First-principles data

DFT-PBEsol gives K2LiIrCl6 in I4/m a theoretical Eg (direct) of 1.675 eV.
DFT-PBEsol predicts that FeSi in Pm-3m (at 6 GPa) has a volume per atom of 10 A^3/atom.
optB88-vdW gives HfZrCGe in P-6m2 a density of electronic states g(E) within roughly 0.2 eV on either side of the Fermi level of 0.357 states/eV per atom.
PBEsol on HSE06 bands + SOC gives MgZnSi2N4 in I-4 a mean mobility of electrons over crystal directions at 300 K of 350.0 cm²/(V s), a basal-plane electron mobility at 300 K of 373.3 cm²/(V s), an electron mobility μe in the c direction at 300 K of 303.4 cm²/(V s), an isotropically averaged hole mobility (T = 300 K) of 28.30 cm²/(V s), a μh (⊥ c, 300 K) of 29.34 cm²/(V s) and a hole mobility μh along [001] at 300 K of 26.22 cm²/(V s).
PBEsol+SOC gives epsilon-triiron nitride a magnetic moment of 1.5 μB per atom. When Fe3N (P6322) is measured, the saturation moment per atom is 1.5 μB (ε).
rVV10 predicts that InSiS3 in C2/m has a K0 of 30 GPa.
DFT (LDA) gives Cr4N in Cmmm a volume per atom of 10 A^3/atom.
DFT-r2SCAN predicts that Ga5N3As2 in R3m (under biaxial strain of +2% in the (10-10) plane) has a cell length c of 44.64 angstrom, a calculated density of 5.653 g/cm3, a mean nearest-neighbour distance of 2.082 angstrom, a shortest center-to-vertex distance in the N coordination polyhedron of 1.950 angstrom, a distance from nitrogen to the furthest atom in its first coordination sphere of 2.129 angstrom and a strain component in the direction normal to (10-10) of -1.320 %.
DFT-r2SCAN gives LiGaSTe in Cc a lattice parameter a of 8.454 angstrom, a b-axis length of 8.493 angstrom, a cell length c of 6.777 angstrom, a calculated density of 3.979 g/cm3, a mean nearest-neighbour distance of 2.417 angstrom and a lattice angle β of the conventional cell of 125.8 °.
HSE12s predicts that paramontroseite VO2 in Pnma (+1.2% biaxial strain in the (010) plane) has a volume per atom of 11 A^3/atom. In the lab, unstrained VO2 (Pnma) shows a volume of 11.21 Å³/atom (diffraction).
DFT-PBEsol predicts that Zn3TeS2 in I212121 (under biaxial strain of +3% in the (001) plane) (remark: without LO-TO splitting) has a highest optical phonon frequency at Γ of 304 1/cm.
DFT-r2SCAN predicts that Au2Pd2In in C2/m (at the lattice parameters of Au2Cu2In) has a density of electronic states g(E) within roughly 0.2 eV on either side of the Fermi level of 0.325 states/eV per atom and a ρ0λ averaged over transport directions of 8.817 10⁻¹⁶ Ω m².
DFT-PBEsol predicts that ZnCdTe2 in P-4m2 has a largest normal-mode wavenumber at the simulation cell's Brillouin-zone center of 171.6 1/cm and a mixing enthalpy with respect to F-43m CdTe and F-43m ZnTe of 10.72 meV per atom.
PET-OMat-S (machine-learned potential) gives Al5N2P2Sb in R3m a K0 of 83 GPa.
DFT-PBEsol predicts that ReIn in P6/mmm has an elastic stiffness constant C33 of 273.6 GPa, an elastic stiffness constant C44 of 49.70 GPa, a Voigt-Reuss-Hill Poisson ratio ν_VRH of 0.306, a longitudinal wave speed cL in a polycrystal of 4.645 km s⁻¹, a polycrystalline transverse sound velocity of 2.456 km s⁻¹ and a θD from the mean sound velocity of 300.6 K.
rVV10 gives Si5Ge3Sn2 in R3m (pressurized to 4 GPa) a density of electronic states g(E) within roughly 0.2 eV on either side of the Fermi level of 0.082 states/eV per atom.
r2SCAN+rVV10 gives Si2Br in R-3m (remark: doubtful: two programs disagree under rev-vdW-DF2) a c-axis phonon thermal conductivity κph at T = 300 K of 1.145 W m-1 K-1.
SevenNet-0 (machine-learned potential) gives Ge2CSi5 in I-4 a largest normal-mode wavenumber at the simulation cell's Brillouin-zone center of 601.0 1/cm and a mixing enthalpy with respect to I-42m Ge3Si5 and I-42m C3Si5 of 103.6 meV per atom.
PBEsol+D3(BJ) predicts that GeSe2 in C222 has a density of electronic states g(E) within roughly 0.2 eV on either side of the Fermi level of 0.252 states/eV per atom and an average vF of 2.856 10⁵ m/s.
DFT-HSE06 predicts that SnPb3O4 in I4mm has a lowest ω_opt(Γ) (< 0 if imaginary) of 63.69 1/cm.
SevenNet-l3i5 (machine-learned potential) gives CdPb3SeTe3 in R3m a K0 of 41 GPa.
DFT-PBEsol gives Ga5AlN2P4 in P3m1 a volume per atom of 17 A^3/atom.
OFR2 predicts that SrZn3Ag2 in P6/mmm has a density of electronic states g(E) within roughly 0.2 eV on either side of the Fermi level of 0.471 states/eV per atom.
r2SCAN+SOC predicts that barium silicide (BaSi2) in P63/mmc has a theoretical band gap Eg of 0.0 eV. In experiments on BaSi2 (orthorhombic, BaSi2 type, Pnma), the band gap is 1.3 eV (300 K, indirect; one of two listed values).